{"compound": "L10 NiFe", "space_group": "#123", "system": "under 20 GPa", "method": "PW91", "average volume per atom [Å³ per atom]": 10.4, "measured": "NiFe (P4/mmm) at ambient pressure: volume = 11.49 Å³/atom (diffraction)"}
{"compound": "matlockite-type SrFBr", "space_group": "P4/nmm", "system": "-2% uniaxial strain along [110]", "method": "CHGNet 0.3.0+D3(BJ) (machine-learned potential)", "average volume per atom [Å³ per atom]": 21.9}
{"compound": "GeSiC2", "space_group": "#187", "system": "under 8 GPa", "method": "rev-vdW-DF2", "average volume per atom [Å³ per atom]": 12.8}
{"compound": "ScInO3", "space_group": "#161", "system": "+1.2% biaxial strain parallel to (0001)", "method": "PET-MAD-S 1.6 (machine-learned potential)", "average volume per atom [Å³ per atom]": 12.4}
{"compound": "As2GaAlN4", "space_group": "#156", "method": "SevenNet-l3i5 (machine-learned potential)", "remark": "doubtful: it relaxed to a cell whose proportions differ from the given one's by over 8%", "average volume per atom [Å³ per atom]": 13.2}
{"compound": "Mn2SeTe", "space_group": "P2/m", "method": "vdW-DF-cx", "average volume per atom [Å³ per atom]": 21.1}
{"compound": "MoRh", "space_group": "#166", "method": "PET-OMAD-S (machine-learned potential)", "average volume per atom [Å³ per atom]": 14.3}
{"compound": "GaAlN2", "space_group": "#156", "method": "revPBE", "average volume per atom [Å³ per atom]": 11.4}
{"compound": "CsFe2F5", "space_group": "#15", "method": "PBE+U", "average volume per atom [Å³ per atom]": 17.5}
{"compound": "SrVMn2O7", "space_group": "#59", "method": "PBE+U", "average volume per atom [Å³ per atom]": 14.5}
{"compound": "FeNi3", "space_group": "#123", "method": "EAM (force field)", "average volume per atom [Å³ per atom]": 11.1, "measured": "FeNi3 (Pm-3m): volume = 11.14 Å³/atom (diffraction)"}
{"compound": "Ba2Au2CS", "space_group": "#187", "method": "PBEsol", "average volume per atom [Å³ per atom]": 23.0}